Simulation summary

r2SCAN gives Ga substituting for Ge (next to 6 Ge, 2 Ti and 4 W) in WTiGe2 (Pmm2) (25% Ga) a DOS within ~0.4 eV of EF of 0.452 states/eV per atom.

Stillinger-Weber (force field) predicts that the (11-20) surface of ZnHgSSe (R3m) (8.1 Å film) has a specific surface energy of 0.8 J m-2.

PBEsol gives the (100) surface of rutile VO2 (P42/mnm) (9.1 Å film) a specific surface energy of 0.7 J m-2.

SCAN predicts that a (11-20)-oriented surface of trigonal InAl2Sb3 (P3m1, no. 156) (9.0 Å film) (remark: doubtful: it includes the strain energy of another functional's geometry) has a specific surface energy of 0.6 J m-2.

PBE predicts that shandite-type Ni3In2S2 has a lattice constant a of 5.436 Å and a lattice parameter c of 13.64 Å. In the lab, Ni3In2S2 (R-3m) shows a = 5.375, c = 13.564 Å (shandite, rhombohedral, 300 K, hexagonal setting, powder XRD).

PBEsol predicts that the (110) surface of SrCu2N2 (P2/m) (7.5 Å film) has a specific surface energy of 0.3 J m-2.

PBEsol predicts that a 2D slab of NbWTe2S2 has a formation energy from the elements of -0.6 eV/atom.

PBEsol predicts that tantalum replacing hafnium (next to 6 C) in cubic Hf4C3N (Pm-3m, no. 221) (1 in 16) has a DOS within ~0.4 eV of EF of 0.199 states/eV per atom.

PBEsol gives a (11-20)-oriented surface of hexagonal CsNiCl3 (caesium nickel chloride) (P6_3/mmc, no. 194) (10.6 Å film) a mean nearest-neighbour distance of 2.557 Å, a z_max − z_min of the slab's atomic positions of 10.20 Å and a shortest interatomic distance d_min of 2.311 Å.

PBEsol gives a (10-10)-oriented surface of trigonal CrFe2 (P-3m1, no. 164) (3.4 Å film) (remark: doubtful) a total magnetic moment per atom of 1.3 Bohr magnetons per atom.

PET-MAD-S 1.6 (machine-learned potential) predicts that a (1 1 0)-oriented surface of rock-salt yttrium(III) nitride (Fm-3m, no. 225) (10.3 Å film) has a specific surface energy of 2.3 J m-2.

LDA gives monoclinic Sc5Ta5Ge6 (Pm, no. 6) a DOS within ~0.4 eV of EF of 0.639 states/eV per atom.

PBE+rVV10L gives a 2D slab of rhombohedral WSSe (R3m, no. 160) (2 layers) a calculated band gap Eg of 1.1 eV. As measured, WSSe (R3m) has an optical gap of 1.84 eV (film, 1 layer, photoluminescence band centre).

PBE predicts that a (0 1 0)-oriented surface of orthorhombic YTaSi2 (Pmc2_1, no. 26) (5.3 Å film) has a work function Φ of 3.5 eV.

PBE+D3(BJ) predicts that a neutral missing germanium atom (next to 3 Ge and 1 Si) in trigonal Ge2SiC (P3m1, no. 156) (32-atom cell, from the pure elements) (remark: doubtful: it includes the strain energy of another functional's geometry) has a formation energy of -1.9 eV.

r2SCAN+D3(BJ) predicts that vanadium replacing molybdenum (site 4 of 4) in trigonal ordered MoS1.25Te0.75 (P3m1, no. 156) (1 in 16) (remark: doubtful: the moment doesn't fit the electron count, so bands are partly filled on this k-mesh) has a calculated E_LUMO − E_HOMO of 0.000 eV.

PBE predicts that a (0 0 1)-oriented surface of tetragonal ordered Sn0.5Ge0.5O2 (I4_1/a, no. 88) (8.2 Å film) has a specific surface energy of 0.6 J m-2.

rVV10 predicts that a (0 1 0)-oriented surface of orthorhombic ordered Sc0.8In0.2N (Immm, no. 71) (4.6 Å film) has a calculated band gap Eg of 1.1 eV.

LDA predicts that orthorhombic ordered Zr0.5Ti0.5Si (Pmn2_1, no. 31) (remark: doubtful: it includes the strain energy of another functional's geometry) has a formation energy from the elements of -0.9 eV/atom.

PBE gives alpha-trigermanium tetranitride a lattice constant a of 8.297 Å and a lattice parameter c of 6.001 Å. In the lab, it shows a = 8.196, c = 5.93 Å (α).

PBEsol predicts that Eu4SeS3 (Pm-3m) has a formation energy from the elements of -2.2 eV/atom.

PBEsol gives a neutral missing nickel atom (next to 3 Au, 2 Bi, 3 In and 3 Ni) in trigonal Ni2AuInBi (P3m1, no. 156) (30-atom cell, from the pure elements) a formation energy of 0.0 eV.

PBEsol gives rhombohedral ScGaZnO4 (R3m, no. 160) a calculated lowest direct bandgap of 2.372 eV.

GLLB-SC gives monoclinic HfSSe (Cm, no. 8) a harmonic mean of the directional hole effective masses of 0.346 m_e.